When TiRu₃ [P6₃/mmc, #194] is calculated with HSE06, the lowest zone-centre optic mode frequency (negative when imaginary) is 12.00 1/cm. When TaCu₂ [I4/mmm, #139] is calculated with BEEF-vdW, the cell volume per atom is 14.3 A^3/atom. As measured, HfGeO4 (I41/a) has a volume of 10.34 Å³/atom (diffraction). We ran SevenNet-l3i5 (machine-learned potential) on HfGeO4 [I41/a] and found that its cell volume per atom is 10.6 A^3/atom. When WS2 (R3m) is measured, the smallest direct gap is 2.06 eV (3R, 77 K, A exciton transition energy, exciton binding not added). We ran HSE12s on 3R-WS2 [R3m] and found that its calculated lowest direct band-gap energy E_dir is 2.222 eV. We ran CAM-B3LYP on TlAlCl₂F₄ [C2/m, #12] and found that its calculated band gap is 5.91 eV. When K₂ScSbTe₃S [Pm, #6] (uniaxial [001] strain of +2.4%) is calculated with GGA-PBEsol, the calculated band gap is 1.39 eV. When Y₂PdSi [Amm2, #38] is calculated with r²SCAN, the density is 5.753 g/cm3, the mean NN distance is 2.826 Å, the lattice constant a is 4.238 Å, the lattice constant b is 3.942 Å, the c-axis lattice parameter is 10.79 Å and the average of the 2 shortest interatomic distances from the Pd site is 2.678 Å. When Pd2ZnAl [P4/mmm] is calculated with LDA, the cell volume per atom is 13.4 A^3/atom. Experiment gives Ge3Si7 (alloy, Fd-3m) a highest zone-centre phonon of 499 cm⁻¹ (film, Raman). We ran SevenNet-l3i5 (machine-learned potential) on Ge₃Si₇ [Imm2, #44] (remark: without LO-TO splitting) and found that its maximum zone-center phonon frequency (no LO-TO splitting) is 442 1/cm. We ran MVS on MgZnSe2 [P3m1] (at 3 GPa) and found that its calculated band gap is 3.30 eV. When Cs₂SnCl₄Br₂ [I4/mmm, #139] is calculated with LDA, the cell volume per atom is 29.1 A^3/atom. When Cs₃RbTe₂ [P4̄m2, #115] (+0.75% biaxial strain parallel to (001)) is calculated with r²SCAN, the static relative permittivity is 5.9. When InGaBr6 [C2] is calculated with rVV10, the calculated lowest direct band-gap energy E_dir is 1.953 eV. When Cd₃HgS₃Se [Pm, #6] is calculated with r²SCAN, the cell volume per atom is 26.4 A^3/atom. We ran HSE06+D3(BJ) on PtTiTe₃S [P3m1, #156] (at the lattice parameters of PtPdTe₃S) and found that its calculated band gap is 0.00 eV. When Si₅CGe₄ [I4̄m2, #119] (under +3.6% shear between [110] and [001]) is calculated with r²SCAN, the density of states within about 0.2 eV of the Fermi energy is 0.028 states/eV per atom, the energy relative to the unstrained structure is 6.309 meV/atom and the τ is 3.000 GPa. When LuSbO₄ [I4₁/a, #88] is calculated with vdW-DF2, the heat of formation is -2.56 eV atom⁻¹. We ran r²SCAN+D3(BJ) on CsTiO6I [P312] (-3% biaxial strain in the (0001) plane, other dimensions held) and found that its energy relative to the unstrained structure is 23.27 meV/atom and its mean in-plane normal stress in the tension-positive convention is -7.556 GPa. Experiment gives unstrained LaWN3 (R3c) a band gap of 1.2 eV (powder). We ran rev-vdW-DF2 on lanthanum tungsten nitride [Pmc2₁, #26] (at the lattice parameters of YWN₃) and found that its calculated band gap is 1.32 eV. When CsPOBrCl₃ [P1, #1] is calculated with GGA-PBEsol (remark: without LO-TO splitting), the maximum zone-center phonon frequency (no LO-TO splitting) is 1183 1/cm. We ran MACE-MPA-0+D3(BJ) (machine-learned potential) on Pb₃SnO₆ [R3̄, #148] and found that its incompressibility is 109 GPa. When ScHfZnCd [P4mm, #99] is calculated with GGA-PBEsol, the ρ × λ (directional average) is 18.34 10⁻¹⁶ Ω m², the resistivity–mean free path product in the basal plane is 18.90 10⁻¹⁶ Ω m², the ρ × λ parallel to the c axis is 17.32 10⁻¹⁶ Ω m², the Poisson's ratio ν_H in the Hill approximation is 0.350, the longitudinal sound velocity v_l (polycrystalline) is 3.986 km s⁻¹ and the speed of sound (shear waves, polycrystal) is 1.913 km s⁻¹. Experiment gives unstrained HfO2 (monoclinic, P21/c) a band gap of 6.0 eV (approximate). We ran HSE06 on monoclinic HfO2 [P21/c] (-3.6% uniaxial strain along [100]) and found that its calculated band gap is 5.72 eV. When Pt₃Ru₃GeSi₂ [P6̄2m, #189] is calculated with r²SCAN, the density of states within about 0.2 eV of the Fermi energy is 0.769 states/eV per atom.